| Crystal | Symmetry | System | observed | Method | Remark | Result |
|---|---|---|---|---|---|---|
| monoclinic Al3GaAs2SbP | Pm, #6 | Zn substitutional on Ga, 1 in 4 | - | PBE | doubtful | ΔE_sub 0.4 eV |
| rhombohedral AlRu | R-3m, #166 | - | AlRu (Pm-3m): volume 13.39 Å³/atom (diffraction) | PBE | - | cell volume per atom 14 A^3/atom |
| WMoO6 | Pmc21 | sheet, 1 layer | - | HSE06@PBE | - | calculated minimum direct band gap 3.781 eV |
| rhombohedral MgGaInO4(11-20) surface | R3m, #160 | 6.7 Å film | - | PBE0 | - | electron affinity χ 3.3 eV |
| defect stannite In2HgTe4 | - | - | In2HgTe4 (I-4): volume 33.81 Å³/atom (diffraction) | PET-OMAD-S (machine-learned potential) | - | cell volume per atom 34 A^3/atom |
| BaAg2Ga | R-3m | - | - | PBEsol | - | lattice constant a 4.571 angstrom; length of lattice vector c 17.07 angstrom; ρ 6.819 g/cc; average distance from each atom to its closest neighbor 2.847 angstrom; shortest nearest-neighbor distance 2.684 angstrom |
| orthorhombic CdAg2 | Immm, #71 | - | - | PBE | - | lattice constant a 3.044 angstrom; unit cell dimension b 4.133 angstrom; length of lattice vector c 8.957 angstrom; ρ 9.671 g/cc; average distance from each atom to its closest neighbor 2.964 angstrom; shortest nearest-neighbor distance 2.959 angstrom |
| orthorhombic Ga5P2As3 | Imm2, #44 | - | - | PBEsol | - | B0 75 GPa |
| cubic ZnAu3(111) surface | Pm-3m, #221 | 11.6 Å film | - | PBE | - | work function φ 5.0 eV |
| rhombohedral GaInSe2 | R3m, #160 | two-dimensional structure, 1 layer | - | PET-MAD-S 1.6+D3(BJ) (machine-learned potential) | - | ΔHf -0.6 eV/atom |
| rhombohedral WTiAgNaO6 | R3, #146 | - | - | MS2 | - | cell volume per atom 11 A^3/atom |
| α-VNaO3(001) surface | C2/c, #15 | 5.5 Å film | - | PBEsol | - | surface energy per unit area 0.4 J m-2 |